First-principles data

- Ag3Ga4O8(10-14) in R-3m: r2SCAN meta-GGA surface formation energy 0.96 J m⁻²
- MgHfIr2 in Fm-3m: r2SCAN meta-GGA incompressibility 203 GPa
- In2Ti10N9 in R-3m: r2SCAN meta-GGA magnetic moment per atom 0.00 Bohr magnetons per atom
- BaAgCuSiSe4 in I-4: r2SCAN meta-GGA V/N 25.1 Å³/atom
- Sr11CaGdBi11Cu12S36 in Pm: r2SCAN meta-GGA incompressibility 52 GPa
- Ta3Mo in Fm-3m: r2SCAN meta-GGA V/N 17.3 Å³/atom
- Ag6VCl8 in Fm-3m, neutral Ag-site vacancy (v_{Ag}), Ag-rich: r2SCAN+rVV10 ΔE_f -0.24 eV
- A15 niobium-germanium: r2SCAN meta-GGA V/N 17.0 Å³/atom [measured: volume = 17.25 Å³/atom (diffraction)]